Computed values

Experiment gives Rb2MnF5 (P4/mmm) an ordered moment of 3.3 μB (for Mn, neutron powder diffraction).
Q: What does r²SCAN give for Rb2MnF5 in P4/mmm?
A: The largest atomic magnetic moment is 3.23 Bohr magnetons, the volume magnetization μ0M is 0.00 T and the energy of the lowest non-ferromagnetic order relative to the ferromagnetic state is -58 meV per magnetic atom.

Q: What does r²SCAN give for CaReN3 in C2/c?
A: The net spin moment is 0.00 μB per atom.

Task: estimate the r²SCAN result for BaSrZrO4 in C2/m.
Answer: formation energy from the elements -3.37 eV atom⁻¹

Task: estimate the r²SCAN+D4 result for P2O2F4 in P-1.
Answer: formation energy from the elements -2.43 eV atom⁻¹

Task: estimate the DD-RSH-CAM with spin-orbit coupling result for Rb2NaBiBr6 in Fm-3m.
Answer: calculated electronic band gap 4.46 eV

Task: estimate the r²SCAN+U result for Mn2CrO6 in P1.
Answer: volumetric mass density 4.84 g cm⁻³

Task: estimate the HSE result for Rb3BiF6 in P-31c.
Answer: calculated electronic band gap 6.29 eV

Q: What does r²SCAN give for DyRh3C in Pm-3m?
A: The average volume per atom is 14.2 Å³ per atom.

Q: What does GGA-PBEsol give for MgPt(CN)2 in C2/c?
A: The volumetric mass density is 5.39 g cm⁻³ and the electronic DOS g(EF) is 0.09 per eV per atom.

Q: What does r²SCAN give for ThNiSn in P63mc?
A: The volumetric mass density is 9.94 g cm⁻³, the decomposition energy ΔEd (compound minus competing phases) is 103 meV per atom, the E_coh per atom is 5.25 eV atom⁻¹ and the electronic DOS g(EF) is 0.10 per eV per atom.

Task: estimate the r²SCAN+U result for Ba2HfZrO6 in Fm-3m.
Answer: calculated electronic band gap 3.94 eV

Q: What does r²SCAN+U+rVV10 give for serrabrancaite (MnPO4·H2O)?
A: The formation energy from the elements is -1.95 eV atom⁻¹.

Q: What does r²SCAN give for Fe6NiZnC in I-4m2?
A: The average volume per atom is 11.3 Å³ per atom.

Q: What does r²SCAN give for CaMgZnBi2 in P3m1?
A: The formation energy from the elements is -0.54 eV atom⁻¹.

Q: What does r²SCAN give for CaGa2N2 in R-3m?
A: The average volume per atom is 13.2 Å³ per atom.

Task: estimate the HSE result for Cs2LaIO6 in Fm-3m.
Answer: calculated electronic band gap 4.01 eV

Q: What does r²SCAN give for Hf2ReCu in Fm-3m?
A: The net spin moment is 0.00 μB per atom.

Task: estimate the r²SCAN+D3 result for BaZn2Sb2 in Pnma.
Answer: average volume per atom 27.3 Å³ per atom

Task: estimate the r²SCAN+rVV10 result for Sr2CoO2Br2 in I4/mmm.
Answer: volumetric mass density 5.24 g cm⁻³, decomposition energy ΔEd (compound minus competing phases) 0 meV per atom and E_coh per atom 4.80 eV atom⁻¹

Experimentally, Yb2O3 (Ia-3) has a formation enthalpy of -1814 kJ/mol (powder, 298 K, combustion calorimetry).
Q: What does r²SCAN+rVV10 give for Yb2O3 in Pmma?
A: The formation energy from the elements is -3.44 eV atom⁻¹.

Task: estimate the r²SCAN result for CeCo2Si2 in I4/mmm.
Answer: largest atomic magnetic moment 0.71 Bohr magnetons, volume magnetization μ0M 0.06 T and absolute DOS spin polarization at EF 15 %

Q: What does r²SCAN fit to orders, Monte Carlo give for MnNbF6 in P-1 (transition: Néel)?
A: The Néel temperature from energy mapping is 44 K.

Q: What does r²SCAN give for Mg4Pd5 in I4/mmm?
A: The formation energy from the elements is -0.66 eV atom⁻¹.

Task: estimate the r²SCAN result for TlAl3Te5 in Cc.
Answer: volumetric mass density 4.74 g cm⁻³, decomposition energy ΔEd (compound minus competing phases) 11 meV per atom and E_coh per atom 3.24 eV atom⁻¹